Simulation summary

compound & space group & system & theory & remark & result & experiment \\
\hline
H & Cmmm & - & GW (G0W0@PBE) & - & calculated VBM–CBM gap 14.6 eV & H2 (P63/mmc): band gap 14.5 eV (vacuum-ultraviolet absorption) \\
rhombohedral GeSb$_{2}$Te$_{4}$ & - & - & DFT (LDA) & without LO-TO splitting & ω$_{max}$(Γ) 170 cm⁻¹ & GeSb2Te4 (alloy, R-3m): highest zone-centre phonon 172.5 cm⁻¹ (film, Raman scattering at 633 nm) \\
BiSbSe$_{3}$ & C2 & - & GLLB-SC & - & calculated VBM–CBM gap 1.0 eV & - \\
MnTiO$_{3}$ & Imma & - & DFT (LDA) & not the ground state & ΔH$_{f}$ -2.6 eV atom⁻¹ & MnTiO3 (R-3): formation enthalpy -1358.5 kJ/mol (298 K) \\
SiGe & P6$_{3}$/mmc & +2.4% [11$\bar{2}$0] uniaxial strain & PET-OMat-S (machine-learned potential) & - & elastic strain energy 4.811 meV/atom; uniaxial stress (+ tensile, − compressive) 2.920 GPa & - \\
tetragonal RbTaO$_{3}$ & - & - & DFT (PBE) & - & Hill-averaged shear modulus G$_{H}$ 65.26 GPa; Young's modulus (Voigt–Reuss–Hill average) 156.5 GPa; total-energy difference E − E_Amm2 -0.60 meV/atom; Voigt-Reuss-Hill Poisson ratio ν$_{VRH}$ 0.199; v$_{L}$ (polycrystal) 4.799 km s⁻¹ & - \\
SrAs$_{2}$O$_{6}$ & P$\bar{3}$1m & external pressure of 4 GPa & DFT (LDA) & without LO-TO splitting & ω$_{max}$(Γ) 763 cm⁻¹ & - \\
Zn$_{2}$TiSiO$_{6}$ & P4/mmm & - & rigid-ion Morse (force field) & - & V/N 10 Å³/atom & - \\